Computed values

Calculations on AuBSe2 [I-42d, tetragonal] with HSE06 (remark: doubtful) yield a hole mass (harmonic mean over directions) of 0.544 m_e.
Calculations on Ba2ZnO3 [P-3m1, trigonal] with rigid-ion Morse (force field) (remark: doubtful: it relaxed to a cell whose proportions differ from the given one's by over 8%; without LO-TO splitting) yield a top optical phonon of 521 cm-1.
Calculations on Ga3AlBSb5 [R3m, rhombohedral] (biaxial ε_∥ = +1%, (0001) plane) with PBEsol yield a volume of 26.9 Å³/atom.
With PBEsol, we obtain for Na2ZrTeO6 [R-3, rhombohedral] an energy of formation of -2.14 eV/atom.
Calculations on CuAg4Zn4 [I4/mmm] (on the lattice of AuAg4Zn4) with r2SCAN yield a density of states within about 0.2 eV of the Fermi level of 0.288 states/eV per atom.
With r2SCAN, we obtain for Zr2Ti3Cr [R-3m] an energy of formation of 0.08 eV/atom.
With PBEsol, we obtain for LaZnGa [P63/mmc, hexagonal] a volume of 22.4 Å³/atom.
With HSE06, we obtain for Co2AlSn2 [P-3m1, trigonal] a bulk modulus of 148 GPa.
With r2SCAN, we obtain for Ti3TaAl2N2 [P-3m1] (-1.5% uniaxial strain along [11-20], other dimensions held) a mean distance to the nearest neighbour of 2.274 Å, a shortest distance from Al to its first shell of neighbours of 2.801 Å and a longest distance from Al to its first shell of neighbours of 2.960 Å.
Calculations on Pt6InAl [P4/mmm, tetragonal] with PET-OMat-S (machine-learned potential) yield a shear modulus (Hill average) of 64.85 GPa, a Young's modulus (Hill average) of 175.2 GPa, an elastic constant C11 of 253.7 GPa, an elastic constant C12 of 166.2 GPa, an elastic constant C13 of 164.9 GPa and an elastic constant C33 of 258.0 GPa.
With r2SCAN, we obtain for Pd3Si4 [C2/m, monoclinic] a volume of 15.8 Å³/atom.
Calculations on α-Bi2SeO5 [Aem2, orthorhombic] with sX-LDA yield a calculated band gap of 3.81 eV.
With PBEsol, we obtain for HgSnSTe [P2/m] (on the lattice of PbSnSTe) a density of states within about 0.2 eV of the Fermi level of 0.357 states/eV per atom.
With PBEsol+SOC, we obtain for LaNiO2 [P4/mmm] a density of states within about 0.2 eV of the Fermi level of 0.323 states/eV per atom, a largest spin moment on one atom of 0.083 μB and a largest orbital moment on one atom, in size of 0.015 μB.
With HSE06, we obtain for Al2Co5Ni [I4/mmm, tetragonal] a calculated band gap of 0.00 eV.
With rVV10, we obtain for phenanthrene (C14H10) (P = 1.5 GPa) (remark: without LO-TO splitting) a top optical phonon of 3149 cm-1. In the lab, C14H10 (P21) at ambient pressure shows a highest zone-centre phonon of 3088 cm⁻¹ (295 K, Raman scattering).